{"formula": "Sc6In2GaS3", "sg": "C2/m", "xc": "hybrid DFT (HSE06)", "isotropic aggregate VP [km s⁻¹]": 5.763, "polycrystalline shear wave velocity [km s⁻¹]": 3.318, "Debye characteristic temperature from elastic data [K]": 402.6}
{"formula": "Ba2GaTaO6", "sg": "Fm-3m", "xc": "DSH", "calculated band gap [eV]": 6.4}
{"formula": "BiInS3", "sg": "P21/m", "case": "-0.8% biaxial strain in the (010) plane", "xc": "PET-OMat-S (machine-learned potential)", "volume per atom [Å³ per atom]": 26}
{"formula": "VRuGa", "sg": "I4mm", "xc": "AM05", "electronic density of states near the Fermi level (within about 0.2 eV) [states/eV per atom]": 0.500, "average band velocity magnitude at EF [10⁵ m/s]": 3.333, "Drude ħω_p (rms average over x, y and z) [eV]": 3.477, "ωp (basal plane) [eV]": 3.624, "intraband plasma frequency ωp (E ∥ c) [eV]": 3.163, "direction-averaged resistivity scaling figure of merit (ρ0λ) [10⁻¹⁶ Ω m²]": 15.89}
{"formula": "MgRuGa", "sg": "I4mm", "xc": "DFT (r2SCAN)", "remark": "without LO-TO splitting", "highest Γ-point phonon frequency [cm^-1]": 323}
{"formula": "GaAlB2As4", "sg": "Cm", "xc": "DFT (PBEsol)", "effective mass of electrons [m0]": 0.35}
{"formula": "MnFeSi8", "sg": "Cmmm", "xc": "PBEsol+DMFT", "highest long-lived on-site d-electron moment in the paramagnetic (PM) phase [μ_B]": 0.647, "largest instantaneous d-shell moment m_inst [μ_B]": 1.848, "mass enhancement m*/m": 1.484}
{"formula": "In2SeS", "sg": "Cm", "xc": "DD-r²SCANH", "calculated band gap [eV]": 2.0}
{"formula": "CdLa3O", "sg": "Pm-3m", "xc": "vdW-DF2", "remark": "without LO-TO splitting", "highest Γ-point phonon frequency [cm^-1]": 307}
{"formula": "Hf2ZrPd3Zn6", "sg": "Imm2", "xc": "PET-MAD-S 1.6 (machine-learned potential)", "ΔHf [eV atom⁻¹]": -0.5}
{"formula": "BeMgCd2Te4", "sg": "P-42m", "xc": "DFT (PBEsol)", "orientationally averaged effective hole mass (harmonic average) [m0]": 0.291, "arithmetic mean of the Voigt and Reuss shear moduli [GPa]": 17.04, "VRH Young's modulus [GPa]": 45.23, "highest phonon frequency at q = 0 for the cell used in the calculation [cm^-1]": 409.6, "ΔH_mix relative to BeCd3Te4 (P-43m) and BeMg3Te4 (P-43m) [meV/atom]": -0.256, "νH": 0.328}
{"formula": "In4GaSb3As2", "sg": "R3m", "xc": "N12", "calculated band gap [eV]": 0.0}
{"formula": "BaSr2Mg2As4", "sg": "C2/m", "xc": "DFT (PBEsol)", "incompressibility [GPa]": 46}
{"formula": "GaAlO3", "sg": "P21/m", "xc": "hybrid DFT (HSE06)", "average nearest-neighbor distance at the 6-coordinate Ga site [Å]": 2.007}
{"formula": "ZrCoGe2Si2", "sg": "R3m", "xc": "DFT (PBEsol)", "remark": "without LO-TO splitting", "highest Γ-point phonon frequency [cm^-1]": 427}
{"formula": "MgCo6P4", "sg": "P-6m2", "xc": "DFT (PBEsol)", "ΔHf [eV atom⁻¹]": -0.7}
{"formula": "TiMo3CN3", "sg": "P3m1", "xc": "DFT (r2SCAN)", "calculated band gap [eV]": 0.0}
{"formula": "Mg6Te5S", "sg": "Pm", "xc": "DFT (PBEsol)", "incompressibility [GPa]": 38}
{"formula": "Mg3RhAl3Si2", "sg": "P-62m", "xc": "DFT (LDA)", "calculated band gap [eV]": 0.0}
{"formula": "Cd3ZnO4", "sg": "P-43m", "case": "-0.5% biaxial strain in the (110) plane", "xc": "r²SCAN+D3(BJ)-ATM", "strain-induced change in total energy [meV/atom]": 0.281, "direction-averaged in-plane stress σip (positive for tension) [GPa]": -0.597}
{"formula": "thortveitite-type Co2As2O7", "case": "5 GPa", "xc": "hybrid DFT (HSE06)", "volume per atom [Å³ per atom]": 12, "measured": "Co2As2O7 (P-1) at ambient pressure: volume = 11.81 Å³/atom (295 K, diffraction)"}
{"formula": "Bi2S2Se", "sg": "R3m", "xc": "rev-vdW-DF2", "remark": "without LO-TO splitting", "highest Γ-point phonon frequency [cm^-1]": 245}
{"formula": "In3AlP3As", "sg": "R3m", "xc": "SOGGA", "volume per atom [Å³ per atom]": 24}
{"formula": "Al2ZnSnN4", "sg": "Pm", "xc": "DFT (r2SCAN)", "volume per atom [Å³ per atom]": 12}